We ran GGA-PBEsol on Si_Al in AlCu2GaSc4 (R-3m, No. 166) (1 in 4) and found that its density of states within about 0.4 eV of the Fermi energy is 0.741 states/eV per atom. When a sheet of AgNbS4Ta is calculated with r²SCAN (remark: doubtful), the work function φ is 5.92 eV. Experiment gives PaCl4 (I41/amd) a volume of 26.25 Å³/atom (diffraction). When PaCl4 (I41/amd) is calculated with GGA-PBEsol, the mean atomic volume is 25.7 Å³ per atom. When IrIn2 (I4/mcm) is calculated with HSE03+SOC, the calculated bandgap is 0.00 eV. We ran HSEsol on Au3In2Ni3Pd (Cm, No. 8) and found that its calculated bandgap is 0.00 eV. When CdZn2Se3 (P21/m) is calculated with HSE06+D3, the mean atomic volume is 23.6 Å³ per atom. We ran PBEsol+DMFT on Si_Ge in Fe3Ge (Fm-3m, No. 225) (1 in 8) and found that its maximum long-time d-shell magnetic moment in the paramagnetic phase is 2.431 Bohr magnetons and its max. d-shell μ_inst is 2.665 Bohr magnetons. We ran r2SCAN+D3(BJ) on neutral S_Te in MoS3TeV (P-6m2, No. 187) (36-atom cell) and found that its density of states within about 0.4 eV of the Fermi energy is 0.316 states/eV per atom, its spin polarization around the Fermi energy is -25.19 %, its net μ_spin per cell is 5.787 Bohr magnetons and its largest atomic spin magnetic moment is 1.009 Bohr magnetons.